Calculations on Nb2BiS6 [C2/m] (-1.5% biaxial strain in the (001) plane, other dimensions held) with PET-MAD-S 1.6 (machine-learned potential) yield an energy relative to the unstrained cell of 5.939 meV/atom and a mean in-plane stress, positive in tension of -2.764 GPa.

With N12, we obtain for Hg4Mg2SeTe5 [Cm] (remark: doubtful: it includes the strain energy of another functional's geometry) an energy of formation of -0.3 eV per atom.

With OFR2, we obtain for RuGe2 [P4/mmm] a volume of 16 Å³ per atom.

With LDA, we obtain for SnSiGe2 [Amm2] a calculated band gap of 0.0 eV.

With LDA, we obtain for Ga5Al3Se5S3 [P3m1] (at 3 GPa) a hole mass (harmonic mean over directions) of 0.347 m_e.

Calculations on SrPtGa6 [P4/mmm] with PBEsol yield a volume of 19 Å³ per atom.

Calculations on Au2AlGaSe4 [I222] (on the lattice of Au2AlGaS4) with HSE06+D3(BJ) yield a calculated smallest direct gap of 1.064 eV.

With LDA, we obtain for As2O3 [R3m] (-1% uniaxial strain along [1-100]) (remark: doubtful: it relaxed to a cell whose proportions differ from the given one's by over 8%) a volume of 16 Å³ per atom. When unstrained As2O3 (P21/c) is measured, the volume is 16.25 Å³/atom (100 K, diffraction).